Simulation summary

Compound  Space group  Case  Method  Remark  Average volume per atom [Å^3/atom]  expt.
LiTlZrF6 (lithium thallium zirconium fluoride)  P312  -  PBEsol  -  17.0  -
HfZr2TiO8 (hafnium zirconium titanium oxide)  P-42m  -  PET-OMat-S (machine-learned potential)  -  11.0  -
Y2Ag2TeSSe2  Cm  -  r2SCAN+SOC  -  25.2  -
rock-salt SrO  Fm-3m  +1.5% uniaxial strain along [001]  r²SCAN  -  17.4  unstrained SrO (Fm-3m): volume 14.99 Å³/atom (diffraction)
Sn2Se (tin selenide)  P6_3/mmc  -  BEEF-vdW  -  28.1  -
Nb4AsP3  C2  -1.5% biaxial strain in the (001) plane  PET-OMat-S (machine-learned potential)  -  16.2  -
Li2BaI4  C2/m  -  r²SCAN  doubtful: two programs disagree under PBEsol  42.6  -
enargite-type Cu3PS4  -  -1.6% (001) biaxial strain  PET-MAD-S 1.6 (machine-learned potential)  -  16.8  unstrained Cu3PS4 (Pmn21): volume 17.52 Å³/atom (diffraction)
HfRuIrSi2 (hafnium ruthenium iridium silicide)  I-4m2  -  PBEsol  -  15.2  -
half-Heusler VCoSb  -  at 2.5 GPa  r²SCAN  doubtful  16.1  -
TiNb2Si2C5  P3m1  -  r2SCAN+D3(BJ)-ATM  -  12.3  -
Cs2SiCl6  Fm-3m  -  AM05  -  31.5  -
AgSn4  Ccce  -  HSE06  -  25.6  -
TeSe2  C2/m  -  r2SCAN+D3(BJ)  -  28.1  -
Ga2AsSb  P3m1  +1.2% uniaxial strain along [11-20]  LDA  -  25.2  -
CePtIn3  I4mm  -  MACE-MPA-0 (machine-learned potential)  -  24.7  -
AgC2N3  Pnma  -  PET-OMat-S+D3(BJ) (machine-learned potential)  -  14.6  volume 14.53 Å³/atom (diffraction)
GaAl2N2As  P21  -  LDA  -  13.5  -
CsAgC2 (cesium silver carbide)  P4/mmm  -  r²SCAN  -  30.4  -
intermetallic BaAuIn3  I4mm  -  AM05  -  27.4  -
K6Hg3O (potassium mercury oxide)  C2/m  at 2 GPa  HSE06  -  32.9  -
Sc2HfCu  P4/mmm  -  OFR2  -  19.6  -
AlB3P2Sb2  Cmm2  -  LDA  -  16.4  -
Na2PbCdCl6 (sodium lead cadmium chloride)  R3  +1.5% [1-100] uniaxial strain  r²SCAN  -  26.7  -
Heusler ScPd2Sn  Fm-3m  -  r2SCAN+SOC  -  17.5  volume 17.19 Å³/atom (diffraction)
HgTe  F-43m  -  MS-PBEl  -  35.2  volume 33.85 Å³/atom (diffraction)
wurtzite-derived BeSiN2  -  at 5 GPa  PBEsol  -  8.2  BeSiN2 (Pna21) at ambient pressure: volume 8.36 Å³/atom (diffraction)
Co2RuAl2  C2/m  -  SevenNet-0 (machine-learned potential)  -  13.1  -
RbZn2BO3Cl2  R32  -  LDA  -  20.2  -
titanite-type CaGe2O5  C2/c  -1% uniaxial strain along [010]  r²SCAN  -  11.4  unstrained CaGe2O5 (P1): volume 11.28 Å³/atom (diffraction)
CsNaSe (cesium sodium selenide)  P-6m2  -  SCAN  -  35.8  CsNaSe (P4/nmm): volume 33.56 Å³/atom (diffraction)
ScGa5N6 (scandium gallium nitride)  P3m1  -  PET-MAD-S 1.6 (machine-learned potential)  -  11.9  -